Simulation summary

compound; space group; case; theory; remark; result; experiment
PdTiMoS6; #8; Se-on-S substitution (site 1 of 6), 1 in 30; PBE+D3(BJ); -; "cell parameter a 11.40 Å; unit cell dimension b 3.148 Å; c 9.653 Å; average bond length at the dopant site (3 nearest neighbors) 2.609 Å; per-atom volume change ΔV/V_0 0.481 %"; -
MoSi2-type Hf2Cu; #139; neutral Hf-on-Cu antisite defect, under -0.8% of biaxial strain in the (001) plane, 27-atom cell; DFT (LDA); -; electronic DOS in a window of about ±0.4 eV centered on the Fermi energy 0.787 states/eV per atom; -
Mg2CdZn3O6; #156; -; DFT (LDA); doubtful: it includes the strain energy of another functional's geometry; heat of formation -1.99 eV per atom; -
TiMoN; #156; neutral N vacancy defect, 27-atom cell, from the pure elements; DFT-PBEsol; -; E_f 3.32 eV; -
HfTiS2Se2; Cm; -; PBE+D3(BJ); -; "cell parameter a 13.14 Å; unit cell dimension b 3.545 Å; c 6.141 Å; crystal density 5.854 g/cc; nearest-neighbor distance averaged over all atoms 2.490 Å; β (conventional cell) 117.2 °"; -
ScInN2; P4/mmm; (110) surface, 9.1 Å film; LAK; doubtful: it includes the strain energy of another functional's geometry; surface energy σ 0.95 J m-2; -
rhombohedral tetraaluminium tricarbide; -; Si-on-Al substitution (site 1 of 2), 1 in 16; DFT-HSE06; -; "calculated max. energy gap near E_F 2.136 eV; calculated electronic gap between occupied and empty levels 0.000 eV"; undoped Al4C3 (R-3m): band gap 3.0 eV (approximate value)
TiGeO4; #30; Al-on-Ti substitution, 1 in 4; DFT-HSE06; -; "calculated max. energy gap near E_F 3.188 eV; calculated electronic gap between occupied and empty levels 0.239 eV; net μ_spin per cell 0.999 Bohr magnetons; largest atomic spin magnetic moment 0.301 Bohr magnetons"; -
zirconium sulfocarbide MAX phase; #194; N-on-S substitution, 12.5% N; DFT-r2SCAN; -; "cell parameter a 3.412 Å; c 12.04 Å; average bond length at the dopant site (6 nearest neighbors) 2.529 Å; per-atom volume change ΔV/V_0 -2.189 %"; -
TaTiSi2(0 1 0); #26; 5.0 Å film; DFT-PBE; -; N(E_F) 1.038 states/eV per atom; -
TiSiO4; Imm2; (110) surface, 9.7 Å film; DFT-HSE06; -; calculated E_g (direct) 1.985 eV; -
HfS3; P21/m; sheet, 2 layers; DFT-PBEsol; -; calculated E_g (direct) 1.008 eV; HfS3 (monoclinic ZrSe3-type, P21/m): smallest direct gap 2.3 eV (nanostructure, UV-vis-NIR absorption)